Compound  Space group  System  Functional  Remark  Result  lab value
tetragonal MgCdSn$_2$P$_4$  I$\bar{4}$, #82  -  r2SCAN  -  theoretical E$_g$^dir 1.32 eV  -
tetragonal RbNa$_2$Ca$_2$Nb$_5$O$_{16}$  P4/mmm, #123  -  HSE06  -  theoretical band-gap energy 3.02 eV  -
chalcopyrite ZnSiAs$_2$  -  -  Boltzmann equation in the hybrid HSE06  -  coherence fraction κ$_C$/κ$_L$ at 300 K (HSE06, BTE) 1.00 %; κ$_L$,max/κ$_L$,min at 300 K (HSE06, BTE) 1.03; smallest eigenvalue of κ$_{lat}$ (HSE06, phonon BTE, T = 300 K) 20.70 W m-1 K-1; mean ratio of phonon linewidth to phonon frequency at 300 K from the Boltzmann equation with HSE06 force constants 0.50 %; orientation-averaged phonon thermal conductivity at 300 K calculated with the HSE06 hybrid functional 21.1 W m-1 K-1  thermal conductivity = 14 W/(m K) (298 K)
monoclinic Sc$_8$OsPt$_2$  C2/m, #12  -  the bands' velocities (r2SCAN, with PBEsol's spin-orbit correction)  -  plasma frequency (r2SCAN, with any SOC correction) 1.84 eV  -
Ca2ZnSi3  Fmmm  -  r2SCAN  -  ρ 3.08 g cm⁻³; decomposition energy (negative if stable) -1 meV atom⁻¹; cohesive energy (E$_{coh}$) 3.77 eV atom⁻¹; density of states at the Fermi energy 0.34 per eV per atom  -
Ruddlesden–Popper Ca$_3$Mn$_2$O$_7$  Cmc2$_1$, #36  temperature: 300, grain: 50, mass of: Ca, mass: 87.6  Boltzmann equation in the hybrid HSE06, with Ca's mass set to 87.6  -  mean relative phonon linewidth at 300 K (BTE, HSE06, one element's mass changed) 2.82 %; relative coherence contribution to the lattice thermal conductivity at 300 K (BTE, HSE06, mass of one element modified) 15.63 %; proportion of heat-carrying phonon scattering due to 4-phonon interactions at 300 K (Peierls-Boltzmann equation, HSE06 hybrid functional, one element assigned a different mass) 9.3 %; Λ$_{50}$% of κ$_L$ accumulation (300 K, BTE, HSE06, one element's mass changed) 40.0 nm  -
tetragonal Li$_2$EuSiSe$_4$  I$\bar{4}$2m, #121  -  r2SCAN  -  shear modulus G 22 GPa; Young's modulus 56 GPa  -
triclinic BiNiO(AsO$_4$)  P$\bar{1}$, #2  -  r2SCAN+DMFT at 600 K with no U on the anions  -  optical absorption edge of the insulator at α = 5 μm⁻¹ from dynamical mean-field theory 3.5 eV; DMFT solar absorptance of a 200 nm film 2.1 %; α$_{DMFT}$(λ = 633 nm) 0.0 per μm; DMFT reflectance at 633 nm 15 %; theoretical paramagnetic bandgap E$_g$ in the dynamical mean-field theory optics calculation 3.2 eV  -
tetragonal BeCN$_2$  I$\bar{4}$m2, #119  -  r2SCAN, static, by perturbation theory  -  largest static nonlinear optical coefficient d for parallel polarisations 1.01 pm/V; static powder d$_{eff}$ 0.74 pm/V  -
rhombohedral Sn$_5$Te$_6$  R$\bar{3}$m, #166  -  r2SCAN+rVV10  -  formation energy -0.27 eV atom⁻¹  -
Ho3ONSe2  C2/m  -  the Bethe-Salpeter equation for an X-ray absorption spectrum (on r2SCAN's bands)  -  O K-edge XANES first-peak cross section (BSE) 1.02 Mb  -
monoclinic ZnBe$_2$Se$_3$  Cc, #9  -  an independent-particle absorption spectrum (r2SCAN+rVV10, shifted to G0W0's gap)  by direct transitions alone, 0.62 eV above the indirect gap  optical absorption edge taken at α = 1 μm⁻¹ 4.76 eV  -
orthorhombic Tm$_2$Co$_3$Ga$_9$  Cmcm, #63  -  r2SCAN  -  ω$_p$,mid/ω$_p$,max (principal values) 0.96; α$_{sol}$ (flat surface) 47 %; luminous transmittance in daylight (10 nm film) 17 %; −ε$_1$/ε$_2$ at 633 nm 0.00; spectral reflectance at 633 nm 54 %; variation of reflectance R with polarisation at 633 nm 7 points  -
rhombohedral Mg$_3$In$_2$Se$_6$  R3, #146  -  r2SCAN with independent particles and HSE06's gap  -  spread in the absorption edge across light polarizations 0.35 eV; high-frequency dielectric constant ε$_∞$ in the independent-particle approximation 5.34; maximum theoretical power conversion efficiency (PCE) of a solar absorber layer 500 nm thick 16.2 %; absorption coefficient at 589 nm 0.51 per μm  -
LaCu3S3  R-3  -  r2SCAN  -  cell volume per atom 18.8 A^3/atom  -
wurtz-stannite Cu$_2$MgSiSe$_4$  -  -  r2SCAN  -  r2SCAN high-frequency relative permittivity 7.05  -
orthorhombic Cd$_2$SnSiN$_4$  Pmn2$_1$, #31  -  HSE06  -  theoretical E$_g$^dir 1.39 eV; theoretical band gap with SOC 1.39 eV; ρ 6.57 g cm⁻³; decomposition energy (negative if stable) 217 meV atom⁻¹  -
half-Heusler TaRhSn  -  -  AMSET without the carriers' screening of phonons (r2SCAN's bands fitted to HSE06's, with spin-orbit coupling)  -  polar optical phonon (POP) fraction of intrinsic hole scattering at 600 K 84 %; AMSET p-type PF_best/PF_worst at 600 K and the optimal doping for the best axis 1.0; peak thermoelectric power factor (PF) for holes along the most favorable axis calculated with AMSET at 600 K 69.8 μW/(cm K²); p-type conductivity at p = 10¹⁹ cm⁻³ and 600 K (AMSET) 21 S/cm; AMSET carrier mobility at a p-type doping level of 10¹⁹ cm⁻³ and T = 600 K 13 cm2/V·s  -
CaZnTeS  P3m1  (10-13) surface  r2SCAN  -  surface energy 0.44 J m⁻²  -
tetragonal BeSO$_4$  I$\bar{4}$, #82  -  r2SCANh  -  cell volume per atom 11.6 A^3/atom  volume = 11.59 Å³/atom (diffraction)
monoclinic Cd$_2$Sn$_2$As$_3$P  C2, #5  -  HSE06  -  theoretical E$_g$^dir 0.50 eV  -
Zr4Al2S  I-42d  (001) surface  r2SCAN  -  surface energy 1.54 J m⁻²  -
Mg3CrN4  Pmn21  -  Boltzmann equation in r2SCAN  -  wave-like tunneling fraction of the lattice thermal conductivity at 300 K from the Boltzmann transport equation with r2SCAN 1.31 %; lattice thermal conductivity anisotropy ratio κ$_{max}$/κ$_{min}$ at 300 K (BTE, r2SCAN) 1.27; lattice thermal conductivity along the least conductive direction at 300 K (BTE, r2SCAN) 23.26 W m-1 K-1; average frequency-normalised phonon linewidth at 300 K (Boltzmann transport, r2SCAN) 0.80 %; Tr(κ$_L$)/3 (r2SCAN, T = 300 K) 27.3 W m-1 K-1  -
monoclinic Pd$_4$Au$_3$  C2/m, #12  -  r2SCAN  -  spin polarization of the current (negative for minority spin) 0.00 %; lowest intraband plasma frequency over all polarization directions 4.51 eV; largest plasma energy ħω_p along any direction 5.00 eV; electron mean free path–resistivity product λρ_0 10.6 10⁻¹⁶ Ω m²; ρ$_{0λ}$ along the optimal transport axis 9.9 10⁻¹⁶ Ω m²; ρ × λ (worst-case axis) 11.4 10⁻¹⁶ Ω m²  -